First-principles data

KRbLaYTe$_{4}$ in P2/m, #10, under biaxial strain of -0.8% in the (001) plane / HSE06 / volume per atom: 38.2 Å³ per atom
Cd$_{2}$C in Fm$\bar{3}$m, #225 / r2SCAN+D4 / volume per atom: 16.3 Å³ per atom
Ba$_{2}$CuZnAl$_{2}$ in P$\bar{6}$m2, #187 / PBEsol / volume per atom: 27.6 Å³ per atom
Ba$_{3}$Sr$_{3}$As$_{4}$P$_{2}$ in P$\bar{6}$2m, #189 / LDA / volume per atom: 30.8 Å³ per atom
Ag$_{2}$PbSiTe$_{4}$ in I$\bar{4}$2m, #121 / r2SCAN / volume per atom: 33.7 Å³ per atom
LiLaPtSn in F-43m / PBEsol / volume per atom: 20.4 Å³ per atom
GaTaO$_{4}$ in F$\bar{4}$3m, #216 / WC / volume per atom: 25.4 Å³ per atom
Zr$_{2}$Ga in P6$_{3}$/mmc, #194 / GAM / volume per atom: 20.3 Å³ per atom [expt.: Zr2Ga (I4/mcm): volume 20.39 Å³/atom (diffraction)]
SnSSe in Cc, #9 / r2SCAN / volume per atom: 30.8 Å³ per atom
LaYPt$_{2}$ in Amm2, #38, under biaxial strain of +1.6% in the (001) plane / LDA / volume per atom: 22.7 Å³ per atom
Cs$_{2}$MoO$_{2}$S$_{2}$ in C2/c, #15 / r2SCAN+D3(BJ) / volume per atom: 28.0 Å³ per atom
Ru$_{3}$Rh$_{2}$Pt in P3m1, #156 / HSE06 / volume per atom: 13.6 Å³ per atom
Mg$_{3}$Sc$_{3}$Au$_{2}$ in P$\bar{6}$2m, #189 / r2SCAN / volume per atom: 21.5 Å³ per atom
ordered In$_{0.25}$Al$_{0.75}$N in Amm2, #38, under biaxial strain of +1.5% in the (001) plane / PET-OMAD-S (machine-learned potential) / volume per atom: 11.8 Å³ per atom
ordered Si$_{0.5}$Ge$_{0.3}$Sn$_{0.2}$ in R3m, #160, at 1 gigapascals / PET-OMat-S (machine-learned potential) / volume per atom: 23.9 Å³ per atom
TiSnPt$_{2}$S$_{7}$Te in Cm, #8 / r2SCAN+D3(BJ) / volume per atom: 21.4 Å³ per atom